First-principles data

formula & symmetry & system & theory & remark & result & experimental value \\
\hline
Ga5PAs2Sb2 & Cm & neutral Ga vacancy (site 2 of 5), 30-atom cell, from the pure elements & MACE-MPA-0+D3(BJ) (machine-learned potential) & - & formation energy 1.81 eV & - \\
YSc3In2N6 & C2/m & - & PET-OMat-S (machine-learned potential) & - & bulk modulus 171 GPa & - \\
gamma-Ge$_3$N$_4$ & #227 & - & DFT (PBE) & - & volume 10.3 Å³ per atom & - \\
TiN & - & - & r2SCAN meta-GGA & - & formation energy -1.95 eV per atom & formation enthalpy -338.1 kJ/mol (cubic, 298 K) \\
Ti$_2$Tl$_2$AsPSe$_{10}$ & #8 & - & DFT (PBEsol) & doubtful & electron effective mass 0.99 electron masses & - \\
WGeSi & #129 & - & PET-MAD-S 1.6 (machine-learned potential) & - & shear modulus (Hill average) 151.8 GPa; Young's modulus (Hill average) 358.4 GPa; elastic constant C11 346.5 GPa; elastic constant C12 114.2 GPa; elastic constant C13 87.71 GPa; elastic constant C33 409.0 GPa & - \\
NbTaLi$_2$O$_6$ & #146 & neutral lithium antisite on the niobium site (LiNb), 40-atom simulation cell, with respect to the elemental phases & DFT-LDA & - & formation energy 13.57 eV & - \\
SnO & Pmn21 & sheet, 1 layer & rev-vdW-DF2 & - & cleavage energy 0.30 J/m² & - \\
Hf2ZrSeS5 & - & neutral S vacancy (site 1 of 3) in a sheet, 36-atom cell, from the pure elements & DFT (PBE) & doubtful: it includes the strain energy of another functional's geometry & formation energy 3.26 eV & - \\
PtPdSi & C2/m & - & DFT (PBEsol) & - & volume 15.2 Å³ per atom & - \\
PaC$_2$ & #139 & - & DFT-LDA & doubtful: it includes the strain energy of another functional's geometry & formation energy -0.26 eV per atom & - \\
ZnMgO$_2$ & #156 & neutral zinc vacancy (VZn) (site 1 of 3), simulation box of 48 atoms & optB88-vdW & doubtful: the moment doesn't fit the electron count, so bands are partly filled on this k-mesh & net spin moment of the cell 1.774 μB; largest spin moment on one atom 0.164 μB & - \\
SnCaSr (010) & #62 & 7.7 Å thick layer & DFT (PBE) & doubtful: it includes the strain energy of another functional's geometry & surface energy 0.71 J/m² & - \\
Sc$_2$O$_3$ (0001) & #167 & 9.4 Å thick layer & r2SCAN meta-GGA & - & calculated band gap 4.65 eV & bulk Sc2O3 (Ia-3): band gap 5.9 eV (single crystal) \\
L12 LaPd3 & Pm-3m & (111) surface, 12.2 Å film & r2SCAN meta-GGA & - & density of states within about 0.2 eV of the Fermi level 0.319 states/eV per atom & - \\
Si$_2$GeSn & #156 & neutral tin antisite on the germanium site (SnGe), 36-atom simulation cell, with respect to the elemental phases & optB88-vdW & doubtful: it includes the strain energy of another functional's geometry & formation energy 0.30 eV & - \\
PdPtGeSi & #11 & - & SevenNet-0 (machine-learned potential) & without LO-TO splitting & highest zone-center phonon 314 cm⁻¹ & - \\
1T-SnSe$_2$ & #164 & sheet, 1 ML & PBEsol+D3 & - & ionization energy 6.11 eV & - \\
2H-AlP (10$\bar{1}$0) & - & 16.7 Å thick layer & DFT (PBEsol) & - & surface energy 0.87 J/m² & - \\
Ge$_2$SiN$_4$ & #9 & neutral nitrogen vacancy (VN) (site 4 of 4), simulation box of 28 atoms & r2SCAN meta-GGA & - & net spin moment of the cell 1 μB; largest spin moment on one atom 0.101 μB & - \\
Al$_6$TaTi & #123 & aluminum-site gallium (GaAl) (next to 8 Al and 4 Ta), 1 in every 24 substituted & DFT (PBE) & - & lattice constant a 3.844 Å; lattice constant c 8.631 Å; mean distance from the doped site to its 12 nearest neighbours 2.842 Å; change in volume per atom 0.042 % & - \\
CrNaS$_2$ (11$\bar{2}$0) & #164 & 7.0 Å thick layer & DFT (PBEsol) & - & surface energy 0.89 J/m² & - \\
alpha-SnSe & Pnma & sheet, 4 layers & DFT (PBEsol) & - & calculated band gap 0.69 eV & SnSe (alpha phase monolayer, staggered black-phosphorus type, Pnma): band gap 2.12 eV (monolayer, film, 4.2 K, scanning tunneling spectroscopy) \\
Ag2PdO2 & Immm & (010) surface, 9.1 Å film & r2SCAN meta-GGA & - & mean distance to the nearest neighbour 2.140 Å; distance between the film's outermost nuclei 6.835 Å; shortest distance between two atoms 2.037 Å & - \\